DFT results

formula, symmetry, system, theory, remark, result, measured
Mg3Zn4O7, "Imm2, #44", -, r2SCAN, -, a-axis lattice constant 3.229 angstrom; unit cell dimension b 22.52 angstrom; c-axis lattice parameter 4.547 angstrom, -
RhPtPd4 (001), "C2/m, #12", 4.2-Å-thick slab, HSE06, doubtful: it includes the strain energy of another functional's geometry, surface energy per unit area 1.58 J/m^2, -
EuC2 (100), "I4/mmm, #139", 3.8-Å-thick slab, SCAN+rVV10, -, total magnetic moment per atom 2.33 μ_B/atom, -
Nb3Rh, Pm-3n, -, LDA, -, theoretical band gap 0.00 eV, "band gap 0 eV (a metal, no gap)"
K4CdBi2 (11-20), "R-3m, #166", 15.2-Å-thick slab, HSE06, -, CBM depth below vacuum 2.70 eV, -
ULa2O6 (11-20), "P-3m1, #164", 3.9-Å-thick slab, HSE06, -, surface energy per unit area 0.60 J/m^2, -
Ag2SiTe3 (010), "Cmc2_1, #36", 3.8-Å-thick slab, WC, doubtful: it includes the strain energy of another functional's geometry, surface energy per unit area 0.24 J/m^2, -
Ag2BiO3, "Pnn2, #34", "substitutional Hg impurity at the Ag site (3-fold site), 1 in every 8 substituted", LDA, doubtful: it includes the strain energy of another functional's geometry, substitution energy E_sub -0.58 eV, -
TaSi2, "P3_112, #151", "substitutional Ge impurity at the Ta site, 1 in every 9 substituted", r2SCAN, -, a-axis lattice constant 4.771 angstrom; c-axis lattice parameter 6.618 angstrom; average distance from the dopant site to its 10 nearest neighbors 2.730 angstrom; per-atom volume change ΔV/V_0 1.171 %, -
Yb2CdS4, "I4_1/amd, #141", "neutral S vacancy, 28-atom host supercell, chemical potentials taken from the elemental phases", PBEsol, -, energy of formation 1.12 eV, -
BeTl2SiTe4 (100), "I-42m, #121", 12.5-Å-thick slab, HISS+SOC, -, CBM depth below vacuum 5.13 eV, -
Ti3MoAl2, P-3m1, "(10-10) surface, 3.9 Å film", PBEsol, -, surface energy per unit area 2.40 J/m^2, -